DFT results

With HSE06@PBE, we obtain for ordered ZrGe₀.₅Si₀.₅O₄ (I-4, #82) (ε_[110] = +2.4%, uniaxial) a calculated band-gap energy of 5.87 eV.
Calculations on NaBaFeF6 (P-31c) with r²SCAN yield a magnetization M of 0.56 μB/atom.
Calculations on CsTlBr₃ (Fm-3m, #225) with r²SCAN yield a harmonic average of the effective mass of holes over crystal directions of 0.541 m_0.
With PBE0@PBE, we obtain for La₂LuAlO₆ (C2/m, #12) (uniaxially strained by -3.6% along [010], zero transverse strain) a calculated lowest direct bandgap of 6.916 eV.
With MACE-MPA-0+D3(BJ) (machine-learned potential), we obtain for LaLuTa₂O₈ (C2, #5) a volume per atom of 12.7 Å^3/atom.
With rev-vdW-DF2, we obtain for PtPdSe4 (P21/c) (+3% uniaxial strain along [010], other dimensions held) an average nearest-neighbor distance of 2.450 Å, a shortest Se–neighbor distance in the first coordination shell of 2.442 Å and a maximum distance from Se to its first-shell neighbors of 2.479 Å.
With rSCAN, we obtain for NaBaNbBiO₆ (F-43m, #216) (at a pressure of 8 GPa) a DOS near EF (about ±0.2 eV) of 0.158 states/eV per atom.
Calculations on SrCd₄S₅ (R-3m, #166) with PBEsol yield a volume per atom of 21.0 Å^3/atom.
With GW (G0W0@LDA), we obtain for cuprite (Cu₂O) (biaxially strained by +2.4% in the (110) plane) a calculated band-gap energy of 1.26 eV. Measurements on unstrained Cu2O (Pn-3m) find a band gap of 2.1 eV (298 K).
Calculations on FeNiB (Fmmm) (-2% biaxial strain in the (010) plane) with MACE-MPA-0 (machine-learned potential) yield a volume per atom of 8.7 Å^3/atom.
With PBE, we obtain for Ba₂SiN₂Cl₂ (C2/m, #12) a volume per atom of 26.8 Å^3/atom.
Calculations on MoRh (R-3m, #166) ((0001) in-plane biaxial strain of +2%, no out-of-plane cell relaxation) with WC yield a DOS near EF (about ±0.2 eV) of 0.929 states/eV per atom and a mean carrier speed at the Fermi energy of 5.830 10⁵ m/s.
Calculations on TaMoGe2Si2 (Amm2) with MACE-MPA-0 (machine-learned potential) (remark: without LO-TO splitting) yield an ω_max(Γ) of 320 cm-1.
With rSCAN, we obtain for Zr2Fe4SnC (P4/mmm) (remark: doubtful) a DOS near EF (about ±0.2 eV) of 0.091 states/eV per atom.
Calculations on CaSnO₃ (R3m, #160) with r²SCAN yield a calculated band-gap energy of 2.34 eV. In the lab, CaSnO3 (Pnma) shows an optical gap of 4.44 eV (at an unstated temperature).
With PBE0@PBE, we obtain for Ge2SSe (Pmn21) (+0.8% biaxial strain in the (010) plane) a calculated lowest direct bandgap of 2.339 eV. In the lab, unstrained Ge2SSe (alloy, Pnma) shows a smallest direct gap of 1.38 eV (polarised absorption and photoreflectance).
With PBEsol, we obtain for In2AlGaN4 (Cm) (+1% biaxial strain in the (100) plane) a calculated band-gap energy of 0.74 eV.
Calculations on ordered RbCl₀.₈I₀.₂ (P4/mmm, #123) (at a pressure of 1.5 GPa) with r2SCANh yield a calculated lowest direct bandgap of 5.313 eV.
Calculations on SrMgHfPbO₆ (Pmm2, #25) with PBEsol (remark: doubtful) yield a harmonic average of the effective mass of holes over crystal directions of 1.957 m_0.
With MACE-MPA-0 (machine-learned potential), we obtain for Mg4VN4 (P-43m) a speed of sound (longitudinal, polycrystalline) of 8.708 km/s, a shear sound speed (polycrystalline) of 5.059 km/s and a Debye temperature from elastic wave velocities of 723.9 K.
With PBE+D3(BJ), we obtain for bulk Janus 3R-MoSSe (ε_[11-20] = -1%, uniaxial) a lowest ω_opt(Γ) (< 0 if imaginary) of 206.1 cm-1, an orientationally averaged electronic relative permittivity εr,∞ of 14.03 and a polarization-averaged long-wavelength refractive index of 3.745.
With MACE-MPA-0 (machine-learned potential), we obtain for K2ScTa2O8 (P4/mmm) a volume per atom of 15.7 Å^3/atom.
With PET-OMat-S (machine-learned potential), we obtain for ordered Hf₀.₂₅Ti₀.₇₅O₂ (C2/m, #12) a volume per atom of 11.2 Å^3/atom.
Calculations on TiSi₃O₈ (C2/m, #12) with LDA yield a harmonic average of the effective mass of holes over crystal directions of 1.439 m_0.
Calculations on PbCaHf₂O₆ (P4/mmm, #123) with MACE-MPA-0 (machine-learned potential) (remark: without LO-TO splitting) yield an ω_max(Γ) of 812 cm-1.
Calculations on spinel CdAl₂Se₄ with PET-OMat-S (machine-learned potential) yield a volume per atom of 23.6 Å^3/atom. In the lab, CdAl2Se4 (I-4) shows a volume of 25.20 Å³/atom (diffraction).
Calculations on MgGeNAs (P3m1, #156) with r²SCAN (remark: without LO-TO splitting) yield an ω_max(Γ) of 703 cm-1.
Calculations on AgLi₂Sb (Fm-3m, #225) with PBEsol yield a DOS near EF (about ±0.2 eV) of 0.301 states/eV per atom, a mean carrier speed at the Fermi energy of 6.307 10⁵ m/s, an elastic constant C11 of 50.76 GPa, an elastic constant C12 of 52.06 GPa and an elastic constant C44 of 47.69 GPa.
Calculations on Bi2Pd (I4/mmm) (-3.6% uniaxial strain along [110]) with PBE+D3(BJ) yield a DOS near EF (about ±0.2 eV) of 0.402 states/eV per atom, a mean carrier speed at the Fermi energy of 9.020 10⁵ m/s and a uniaxial normal stress (compression negative) of -1.859 GPa.
Calculations on CsH₂AsO₄ (P2₁/m, #11) (ε_[100] = +1%, uniaxial) with MACE-MPA-0 (machine-learned potential) yield a volume per atom of 16.8 Å^3/atom. Measurements on unstrained CsH2AsO4 (Fdd2) find a volume of 15.72 Å³/atom (diffraction).
Calculations on ordered NaMg₀.₅Cd₀.₅ (P6₃/mmc, #194) (uniaxially strained by +4.5% along [1-100], zero transverse strain) with MACE-MPA-0 (machine-learned potential) (remark: without LO-TO splitting) yield an ω_max(Γ) of 174 cm-1.
Calculations on BeHg₃S₃Se (R3m, #160) with PET-OMAD-S (machine-learned potential) yield a volume per atom of 23.1 Å^3/atom.